DFT results

At the hybrid DFT (HSE06) level, the Rh4InSn6(0 0 1) surface (No. 121) (4.8 Å thin film) shows a DOS within ~0.2 eV of E_F of 0.400 states/eV per atom.
At the r2SCAN+rVV10 level, the neutral V_Ta defect in TaWCr2 (No. 225) (32-atom cell, chemical potentials of the pure elements) shows an E_f of 5.1 eV.
At the RS-DDH level, ZnCdHg4Se2Te4 (No. 5) (remark: doubtful: the step to a band edge, which was taken from another method's bands, may not hold here) shows a computed band gap E_g of 1.8 eV.
At the BEEF-vdW level, CuAgMnSiS4 (No. 82) shows a largest on-site spin moment of 4.280 μ_B.
At the WC level, the ZrF4(0 0 1) surface (No. 14) (7.7 Å thin film) (remark: doubtful: it includes the strain energy of another functional's geometry) shows a γ_surf of 0.6 J/m^2.
At the PET-OMat-S (machine-learned potential) level, La2Ni2Ga (No. 127) shows a c11 of 45.91 GPa, a c12 of 79.88 GPa, a c13 of 62.67 GPa, a c33 of 102.7 GPa and a c44 of 30.81 GPa.
At the HSE12s level, the (010) surface of NbW3Mo6 (P21/m) (8.9 Å film) shows a DOS within ~0.2 eV of E_F of 0.611 states/eV per atom.
According to DFT-PBEsol, the (11-20) surface of Pb3Se2Te (P-3m1) (4.4 Å film) has a γ_surf of 0.3 J/m^2.
According to HSEsol, the Hf_Nb defect (8-fold site) in TaNb6Ru7 (No. 2) (1 out of 12) has a DOS within ~0.4 eV of E_F of 0.273 states/eV per atom.
At the mBJ level, the neutral V_Se defect (site 2 of 2) in KBiSe2 (No. 160) (28-atom host supercell) shows a computed largest eigenvalue gap in the neighborhood of the Fermi level of 1.231 eV and a computed energy of the lowest unoccupied state relative to the highest occupied state of 1.231 eV. In the lab, undoped KBiSe2 (R-3m) shows a band gap of 1.09 eV (powder, diffuse reflectance).
At the AM05 level, the neutral V_P defect (site 5 of 6) in InAlP2 (No. 25) (24-atom cell, chemical potentials of the pure elements) (remark: doubtful: it includes the strain energy of another functional's geometry) shows an E_f of 3.1 eV.
At the MACE-MPA-0 (machine-learned potential) level, the fcc Ni(1 1 0) surface (7.3 Å thin film) shows a γ_surf of 3.2 J/m^2. In experiments on Ni (Fm-3m), the mean surface energy is 1.9 J/m² (at high temperature, weighted wire creep).
At the DFT-PBEsol level, the RbNa2Bi(1 0 0) surface (No. 59) (10.9 Å thin film) shows a computed band gap E_g of 0.2 eV.
According to hybrid DFT (HSE06), a (010) slab of OsTe2 (approximately 13 Å thick, with Se on the outermost Te sites) has a computed E_g^dir of 1.087 eV.
According to PET-OMat-S (machine-learned potential), Co2Au10InSn3 (No. 8) has a formation energy of 0.0 eV/atom.
According to DFT (r2SCAN), Nb2Si2BiSb (No. 99) has a volume of 19 Å^3/atom.
According to DFT (r2SCAN), the neutral V_Bi defect (4-fold site) in KMg4Bi3 (No. 123) (32-atom cell, chemical potentials of the pure elements) (remark: doubtful) has an E_f of 2.4 eV.
At the PBEsol+DMFT level, BaNd2CoO5 (No. 71) (remark: 4f levels left out) shows a computed band gap E_g of 1.5 eV.
According to DFT-PBEsol, cotunnite PbCl2 (Pnma) has a volume of 26 Å^3/atom. In experiments on it, the volume is 25.91 Å³/atom (diffraction).
At the PET-MAD-S 1.6 (machine-learned potential) level, LaAuS2 (No. 51) shows a volume of 25 Å^3/atom.
At the hybrid DFT (HSE06) level, the neutral V_Si defect in Pt2Ni2GeSi (No. 99) (24-atom cell, chemical potentials of the pure elements) (remark: doubtful: it includes the strain energy of another functional's geometry) shows an E_f of 3.5 eV.
According to DFT-PBEsol, Fe4CoAl5 (No. 123) has a DOS within ~0.4 eV of E_F of 0.980 states/eV per atom, a spin polarization P close to the Fermi level of -52.95 % and a largest on-site spin moment of 0.767 μ_B.
According to DFT (r2SCAN), Pb4TeSO10 (Cm) has an electron effective mass of 0.57 m_0.
According to DFT-PBEsol, the (100) surface of Pt4CuSn (C2/m) (4.4 Å film) has a work function φ of 5.1 eV.